Simulation summary

Crystal; Symmetry; System; Theory; Remark; Result; expt.
HfMo3Se2Te6; P3m1; -; r2SCAN+rVV10; -; ΔHf -0.52 eV per atom; -
ZrTi5N6; P4/mmm; -; HSE06; -; near-Fermi-level density of states (DOS, window half-width ≈ 0.4 eV) 0.312 states/eV per atom; -
Si2CSn; Fmm2; (010) in-plane biaxial strain of +1.5%; HSE06; -; theoretical energy band gap 0.38 eV; -
ZrPtCoAl; F-43m; -; rev-vdW-DF2; not the ground state; theoretical energy band gap 0.00 eV; -
Y2AlInCl8; P-1; -; r2SCAN+rVV10; -; "density 2.992 g/cc; ⟨dNN⟩ 2.684 angstrom; unit-cell edge length a 6.325 angstrom; unit-cell parameter b 7.225 angstrom; unit-cell edge length c 8.040 angstrom; average Cl-site bond length (3 nearest neighbors) 2.918 angstrom"; -
Cs4Pt2S2TeSe; Cm; at a pressure of 2 GPa; r2SCAN; -; theoretical min. direct gap 1.552 eV; -
ZnCd5S4Se2; Cm; -; r2SCAN; -; "frequency of the lowest Γ-point optical mode (negative values denote imaginary frequencies) 37.29 1/cm; mean electronic dielectric constant ε∞ 5.747; orientationally averaged refractive index in the long-wavelength limit 2.397"; -
Pd5Ge; R32; on the lattice of Pd5Sn; HSE06; without LO-TO splitting; top zone-centre optical mode 196 1/cm; -
CaPd2SiAs; I4mm; -; PET-OMat-S (machine-learned potential); -; "C44 38.07 GPa; VRH Poisson's ratio 0.342; longitudinal sound velocity vl (polycrystalline) 4.707 km s⁻¹; aggregate shear-wave velocity VS 2.305 km s⁻¹; Debye temperature derived from elastic moduli 291.9 K"; -
CaPbCdO2Cl2; Cm; -; PBEsol; doubtful; hole effective mass mh* harmonically averaged over directions 0.956 mₑ; -
SrCoAl6; P4/mmm; -; r2SCAN; -; "phonon-induced electrical resistivity parallel to the basal plane at 300 K 12.86 μΩ cm; ρph(300 K) along c 25.83 μΩ cm; electron-phonon coupling strength λ 0.318; conduction-electron mean free path at 300 K 9.722 nm"; -
MoPt4; I4/m; -; PBEsol; -; "basal-plane ρλ 11.84 10⁻¹⁶ Ω m²; c-axis resistivity–mean free path product 12.04 10⁻¹⁶ Ω m²; VRH Poisson's ratio 0.313; longitudinal sound velocity vl (polycrystalline) 4.905 km s⁻¹; aggregate shear-wave velocity VS 2.561 km s⁻¹; Debye temperature derived from elastic moduli 346.3 K"; -
YPd2In; Fm-3m; -; BLYP; -; average volume per atom 20.7 A^3/atom; -
TaV2MoP4; Pmm2; -; PBEsol; -; Debye temperature derived from elastic moduli 575.5 K; -
Ge5C; I-4m2; -; SevenNet-0 (machine-learned potential); doubtful: it relaxed to a cell whose proportions differ from the given one's by over 8%; average volume per atom 18.8 A^3/atom; -
Sn3Si7; I-4m2; uniaxial ε_[110] = +3%, ε⊥ = 0; PBEsol; without LO-TO splitting; top zone-centre optical mode 442 1/cm; -
AlB4N5; I-4; (001) in-plane biaxial strain of +4.5%; GFN1-xTB (tight binding); -; average volume per atom 7.3 A^3/atom; -
La2InAl; P4/mmm; -; r2SCAN+D3(BJ); -; ΔHf -0.51 eV per atom; -
Ti3Hf; P63/mmc; -; HSE06; -; theoretical energy band gap 0.00 eV; -
Al2AsSb; P-4m2; -; PBEsol+D3(BJ); -; ΔHf -0.17 eV per atom; -
InBN2; P-4m2; +1.5% uniaxial strain along [001]; MS2; -; "strain energy per atom 2.373 meV atom⁻¹; uniaxial stress (tension positive) 5.191 GPa"; -
AlSn3Cu2; Fmm2; ε_[010] = -3.6%, uniaxial; r2SCAN; -; frequency of the lowest Γ-point optical mode (negative values denote imaginary frequencies) 69.30 1/cm; -
LiAs3O8; C2/m; -; SevenNet-0 (machine-learned potential); -; frequency of the lowest Γ-point optical mode (negative values denote imaginary frequencies) -137.5 1/cm; -
YRhAuIn; Pmmm; -; MACE-MPA-0 (machine-learned potential); doubtful: it relaxed to a cell whose proportions differ from the given one's by over 8%; average volume per atom 20.0 A^3/atom; -
Ti2VGeSi5; C2; -; PBEsol; -; "frequency of the lowest Γ-point optical mode (negative values denote imaginary frequencies) 123.7 1/cm; electron-phonon coupling strength λ 0.227; conduction-electron mean free path at 300 K 13.43 nm"; -
CuSiO3; Pmma; (001) in-plane biaxial strain of +0.5%; rVV10; not the ground state; average volume per atom 11.8 A^3/atom; unstrained CuSiO3 (R-3): volume 15.50 Å³/atom (diffraction)
TiNi; Pmma; on the lattice of TiPd; PBEsol; -; frequency of the lowest Γ-point optical mode (negative values denote imaginary frequencies) 91.83 1/cm; -
HfPtCuZn; F-43m; -; PBEsol; without LO-TO splitting; top zone-centre optical mode 167 1/cm; -
RuTiAl; I4mm; shear strain of +6.75% between the [110] and [001] directions; PBEsol; -; frequency of the lowest Γ-point optical mode (negative values denote imaginary frequencies) 172.8 1/cm; -
ilmenite CdSnO3; R-3; ε_[11-20] = -1.5%, uniaxial; PBEsol; -; average volume per atom 12.9 A^3/atom; -
Ga2Se2Te; I41md; -3% biaxial strain in the (110) plane; HSE06; -; frequency of the lowest Γ-point optical mode (negative values denote imaginary frequencies) 43.61 1/cm; -
Pt3Au2; P-3m1; -; EAM (force field); without LO-TO splitting; top zone-centre optical mode 152 1/cm; -